DFT results

r2SCAN+rVV10 predicts that cesium scandium arsenide (CsSc2As2) (I4/mmm) has a computed band gap of 0.00 eV. DD-r2SCANH with spin-orbit coupling gives Cs2GaTaSe4S (C2/m) a computed band gap of 3.25 eV. HSE06 gives LiSr4GdAg6As6O24 (P-1) a computed band gap of 3.07 eV. GW (G₀W₀@r2SCAN) predicts that C16H17O2N (P21) has a computed band gap of 6.17 eV. r2SCAN predicts that Ag2Ge2O7 (C2/c) has a computed band gap of 0.72 eV. HSE06 gives zinc indium tantalum oxide (Zn2InTaO6) (R3) a computed band gap of 4.65 eV. HSE06 predicts that iridium silicide (IrSi) (P213) has a computed band gap of 0.00 eV. HSE06 predicts that sodium gold oxide (Na3AuO3) (P42/mnm) has a computed band gap of 3.62 eV. HSE06 gives CuN2AsF6 (Pna21) a computed band gap of 4.48 eV. HSEsol gives Lu2Mg2Ga2HfGeO12 (Ibca) a computed band gap of 5.23 eV. r2SCAN gives W3Si5B (Cmcm) a computed band gap of 0.00 eV. HSE06 gives ordered BeSiAs1.5P0.5 (C2) a computed band gap of 1.60 eV. HSE06 gives Ba20OTe19 (P-1) a computed band gap of 2.34 eV. HSE06+D3 predicts that Re8NaTe8Se8Cl31 (P1) has a computed band gap of 2.02 eV. HSE06 gives ordered SnTe0.25Se1.75 (R3m) a computed band gap of 0.54 eV. G0W0 with spin-orbit coupling predicts that Cd3SiO5 (R3m) has a computed band gap of 1.86 eV. r2SCANh gives Be11PtSe12 (Pmna) a computed band gap of 0.26 eV. r2SCAN+U gives CaFeSnSb2P6O24 (R3) a computed band gap of 1.05 eV. r2SCAN+rVV10 gives AcVO4 (Pnma) a computed band gap of 4.16 eV. HSE06 gives Nd3Si6N11 (P-421m) (remark: 4f levels left out) a computed band gap of 2.97 eV. HSE06 predicts that cesium manganese selenide (Cs2MnSe2) (P2/m) has a computed band gap of 2.28 eV. r2SCAN gives Ti2Ge2SbTe (P4/nmm) a computed band gap of 0.00 eV. As measured, Ag2SrGeS4 (tetragonal Ag2BaGeS4 type, I-42m) has a band gap of 1.73 eV (powder, diffuse reflectance). HSE06 gives Ag2SrGeS4 (I222) a computed band gap of 1.42 eV. HSE06 predicts that Ba4Na3SiO (I4/mcm) has a computed band gap of 0.00 eV.